DFT results

Calculations on trigonal UBi2O6 (P-3m1, no. 164) (+1.5% biaxial strain in the (0001) plane) with PBEsol+SOC yield a V/N of 14 Å³/atom.

Calculations on LaIrAl6 (P4/mmm) with r2SCAN-L yield a V/N of 19 Å³/atom.

With r²SCAN, we obtain for monoclinic Al4PAsBiSb (Pm, no. 6) a V/N of 26 Å³/atom.

With SevenNet-0 (machine-learned potential), we obtain for TaP2BiO10 (Cm) (at 8 GPa) a V/N of 11 Å³/atom.

Calculations on monoclinic ordered In0.6Al0.2Ga0.2P0.4As0.6 (Pm, no. 6) (-2.4% uniaxial strain along [001]) with PET-OMAD-S (machine-learned potential) yield a V/N of 25 Å³/atom.

With HSE, we obtain for trigonal CoPdAu2In (P3m1, no. 156) (-2% uniaxial strain along [0001]) a V/N of 18 Å³/atom.

With GGA-PBEsol, we obtain for trigonal ZrVN2 (P3m1, no. 156) a V/N of 10 Å³/atom.

Calculations on hexagonal ordered Rb2K0.5Na0.5Bi (P-6m2, no. 187) with GGA-PBEsol yield a V/N of 45 Å³/atom.

Calculations on MnCu2Zn (P4/mmm) with GGA-PBEsol yield a V/N of 12 Å³/atom.

With MACE-MPA-0 (machine-learned potential), we obtain for MgBeZn2Se4 (Ama2) a V/N of 23 Å³/atom.

Calculations on cubic ZrPt2In (Fm-3m, no. 225) with GGA-PBEsol yield a V/N of 18 Å³/atom.

Calculations on rhombohedral NiGeO3 (R-3, no. 148) with r²SCAN yield a V/N of 10 Å³/atom.

With GGA-PBEsol, we obtain for tetragonal ordered CuIn0.5Ga0.5S2 (I-42m, no. 121) (at 4.5 GPa) a V/N of 19 Å³/atom.

Experimentally, VO2 (P21/c) has a volume of 9.79 Å³/atom (diffraction). Calculations on VO2 (Pnma) with revTPSS yield a V/N of 16 Å³/atom.

With r²SCAN, we obtain for rhombohedral Mo7Rh6 (R-3m, no. 166) a V/N of 15 Å³/atom.

Calculations on tetragonal NaLuO2 (I4_1/amd, no. 141) with r²SCAN yield a V/N of 13 Å³/atom.

Calculations on C2H6N4Se2 (P21/c) (at 3 GPa) with PET-MAD-S 1.6+D3(BJ) (machine-learned potential) yield a V/N of 10 Å³/atom.

Calculations on Cs2TaBr6 (Fm-3m) with BEEF-vdW yield a V/N of 39 Å³/atom.

With OFR2, we obtain for ζ-V4C3 a V/N of 10 Å³/atom.

Experiment gives HgS (F-43m) a volume of 25.05 Å³/atom (diffraction). With DFT-LDA, we obtain for beta-mercury sulfide (F-43m, no. 216) a V/N of 25 Å³/atom.

Calculations on cubic Fe3Cd (Pm-3n, no. 223) with PET-OMat-S (machine-learned potential) yield a V/N of 14 Å³/atom.

With GGA-PBEsol, we obtain for ZnHg3Se2Te2 (Cmm2) a V/N of 30 Å³/atom.

Experimentally, ZnMoO4 (P-1) has a volume of 14.27 Å³/atom (diffraction). With GGA-PBEsol, we obtain for tetragonal ZnMoO4 (zinc molybdate) (I4_1/a, no. 88) a V/N of 11 Å³/atom.

With r2SCAN+SOC, we obtain for monoclinic Ta2Nb7 (C2/m, no. 12) (at 2 GPa) a V/N of 18 Å³/atom.